{"formula": "MgSr2O2ClBr", "sg": "I4mm", "xc": "DFT (r2SCAN)", "electron band mass [mₑ]": 0.52}
{"formula": "AgLiBa2P2", "sg": "C2/m", "xc": "AM05", "computed bandgap [eV]": 0.6}
{"formula": "MgCd2HgS4", "sg": "Pm", "case": "+1.2% uniaxial strain along [001]", "xc": "DFT-PBEsol", "atomic volume [Å3/atom]": 24}
{"formula": "Au2Rb3Cs3Br4", "sg": "C2/m", "xc": "DFT-PBEsol", "bulk modulus K [GPa]": 12}
{"formula": "IrV2C", "sg": "R3m", "xc": "PET-OMAD-S (machine-learned potential)", "bulk modulus K [GPa]": 276}
{"formula": "ordered TaGe0.25Sn0.75", "sg": "Cm", "xc": "hybrid DFT (HSE06)", "remark": "without LO-TO splitting", "top zone-centre optical mode [cm-1]": 230}
{"formula": "Al5Ni", "sg": "C2/m", "xc": "mBEEF", "D(E) averaged from about 0.2 eV below to about 0.2 eV above E_F [states/eV per atom]": 0.363}
{"formula": "β-As2Te3", "sg": "R-3m", "case": "-0.8% biaxial strain in the (0001) plane", "xc": "r²SCAN+D3(BJ)", "length of lattice vector a [Å]": 4.013, "unit-cell edge length c [Å]": 29.96, "calculated density [g/cc]": 6.351, "mean nearest-neighbour (NN) spacing [Å]": 2.846, "shortest Te–neighbor distance in the first coordination shell [Å]": 2.816, "distance from tellurium to the furthest atom in its first coordination sphere [Å]": 2.964, "experiment": "unstrained As2Te3 (R-3m): a = 4.047, c = 29.492 Å (300 K, powder diffraction); unstrained As2Te3 (monoclinic, C2/m): density = 6.25 g/cm³"}